NH4At in Imm2, +2% biaxial strain in the (001) plane by PBEsol0 -> calculated band gap Eg 4.37 eV
Ag2SnSSe2 in Cmc2_1 by optPBE-vdW -> calculated band gap Eg 0.00 eV
InAuNiSn in P3m1 by DFT (LDA) -> calculated band gap Eg 0.00 eV
ordered In0.8Al0.2N in R3m by hybrid DFT (HSE06) -> calculated band gap Eg 0.98 eV
MgCd2ZnTe4 in R3m by r²SCAN+SOC -> calculated band gap Eg 1.19 eV
CsRbOsO2F4 in Cm, +3% biaxial strain parallel to (001) by hybrid DFT (HSE06) -> calculated band gap Eg 3.22 eV
Ga3BP4 in P-4m2, +0.75% biaxial strain in the (001) plane by DSH -> calculated band gap Eg 1.50 eV
Ga2AlN3 in P3m1, +3% uniaxial strain along [0001], other dimensions held by DD-r²SCANH -> calculated band gap Eg 3.77 eV; vs observed: Ga2AlN3 (alloy, P63mc): band gap 4.09 eV (film, photoluminescence peak)
SnPbSi2S6 in P312 by rVV10 -> calculated band gap Eg 0.22 eV
TaAs2 in P4/nmm by WC -> calculated band gap Eg 0.00 eV
La2YGa in P4/mmm, keeping the La2YSn lattice by r²SCAN+SOC -> calculated band gap Eg 0.00 eV
Fe3Zn in P4/mmm by r²SCAN+SOC -> calculated band gap Eg 0.00 eV
Y3AgZn2 in P4/mmm by hybrid DFT (HSE06) -> calculated band gap Eg 0.00 eV
TaNbPd in P4/nmm by SG4 -> calculated band gap Eg 0.00 eV
ordered Hf2Se0.5S0.5 in P-6m2 by HSE03 -> calculated band gap Eg 0.00 eV
Nb3Mn2Pd in P4/mmm by HISS -> calculated band gap Eg 0.00 eV